Simulation summary

- ScPt2In (I-4m2): MACE-MPA-0 (machine-learned potential) G_VRH 37.21 GPa, VRH Young's modulus 102.4 GPa, elastic stiffness coefficient c11 179.5 GPa, elastic stiffness coefficient c12 143.2 GPa, elastic stiffness coefficient c13 100.7 GPa, elastic stiffness coefficient c33 189.7 GPa
- ordered Ba0.5Ca0.5N2 (C2): PET-OMat-S (machine-learned potential) volume 16.1 Å³/atom
- Pd2AgSn2 (P3m1): PET-OMat-S (machine-learned potential) elastic stiffness coefficient c44 22.58 GPa, νH 0.377, polycrystalline P-wave velocity 3.768 km/s, speed of sound (shear waves, polycrystal) 1.673 km/s, elastic Debye temperature θD 206.6 K
- Pb4ZnS4Se (R3m): AM05 conduction-band effective mass 0.89 mₑ
- BaAlBSnO6 (R3): DFT-PBEsol heat of formation -2.41 eV per atom
- YSi2 (P6/mmm), +1.2% uniaxial strain along [1-100]: SCAN+rVV10 volume 18.7 Å³/atom; vs experiment: unstrained YSi2 (P6/mmm): volume 17.71 Å³/atom (diffraction)
- Mo2Si (I4/mcm): PET-MAD-S 1.6 (machine-learned potential) heat of formation -0.33 eV per atom
- CsCuO (Cmcm): DFT-r2SCAN (remark: without LO-TO splitting) top zone-centre optical mode 631 cm-1
- RbMg4SbBi2 (P4/mmm): DFT (LDA) hole effective mass (harmonic mean over directions) 0.367 mₑ, G_VRH 13.14 GPa, VRH Young's modulus 33.77 GPa, elastic stiffness coefficient c11 62.89 GPa, elastic stiffness coefficient c12 10.83 GPa
- Al6As5Sb (P3m1), +3% equibiaxial strain in (0001), other strain components zero: PBE0-1/3 calculated band gap 2.48 eV
- ordered Cs1.5Rb0.5S (P-4m2), pressure: 0.5 GPa: DFT-r2SCAN static dielectric constant κ 6.4
- NaO2Cl (C2/c): MACE-MPA-0 (machine-learned potential) softest optical mode frequency at q = 0 (negative if unstable) 65.96 cm-1
- Ca2La4Sn2CN (I4/mmm): HISS (remark: without LO-TO splitting) top zone-centre optical mode 421 cm-1
- AgC2N3 (Cmcm): rev-vdW-DF2 heat of formation 0.36 eV per atom
- CdLaAuGa (F-43m): SCAN near-Fermi-level density of states (DOS, window half-width ≈ 0.2 eV) 0.367 states/eV per atom
- Ca6HfO8 (Fm-3m): HISS calculated band gap 6.74 eV